DFT results

Measurements on Ba2YCu3O7 (Pmmm) find a volume of 13.28 Å³/atom (diffraction).
Q: What does GGA-PBE give for Ba2YCu3O7 (space group Pmmm, no. 47)?
A: The atomic volume is 13.6 Å3/atom.

Experiment gives CaO (Fm-3m) a smallest direct gap of 6.88 eV (NaCl type, single crystal, 2 K, direct gap at X point).
Q: What does DD-r2SCANH give for B1 CaO (using the r²SCAN-relaxed structure)?
A: The computed smallest direct gap is 7.17 eV.

Experiment gives LiF (Fm-3m) a zone-centre TO phonon of 307 cm⁻¹ (cubic).
Task: estimate the optB88-vdW result for LiF (space group Fm-3m).
Answer: νTO(Γ) 302 1/cm

Task: estimate the PBE+D3 result for Sr(N3)2 (space group Fddd, no. 70).
Answer: atomic volume 15.0 Å3/atom

Task: estimate the PBE+D3 result for defect chalcopyrite ZnGa2S4.
Answer: atomic volume 20.5 Å3/atom

Task: estimate the RPBE result for KNb3O8 (space group Cmcm) (remark: the highest polar mode's).
Answer: νTO(Γ) 947 1/cm

In experiments on HfB2 (P6/mmm), a = 3.142, c = 3.476 Å (hexagonal).
Task: estimate the r²SCAN result for hexagonal HfB2.
Answer: unit cell dimension a 3.136 Å and lattice parameter c 3.479 Å

Q: What does r2SCAN, corrected for spin-orbit coupling give for ZrI3 (space group Pmmn, no. 59)?
A: The computed smallest direct gap is 0.50 eV.

Task: estimate the vdW-DF2 result for type-II clathrate Na3Si17.
Answer: atomic volume 21.2 Å3/atom

As measured, CsPbBr3 (Pnma) has a static permittivity of 20.5 (MHz dielectric measurement).
Task: estimate the PBE+D3 result for orthorhombic CsPbBr3.
Answer: static dielectric constant 18.5

Measurements on Ru2TiSi (Fm-3m) find a = 5.96 Å (L2_1, powder, XRD Rietveld refinement).
Task: estimate the r2SCAN+D4 result for Ru2TiSi (space group Fm-3m, no. 225).
Answer: unit cell dimension a 5.948 Å

Measurements on Ta2Al (P42/mnm) find a formation enthalpy of -34.2 kJ/mol (298 K, Knudsen effusion mass spectrometry).
Q: What does RPA give for sigma-Ta2Al (space group P42/mnm) (on the r2SCAN structure)?
A: The ΔEf is -0.25 eV atom⁻¹.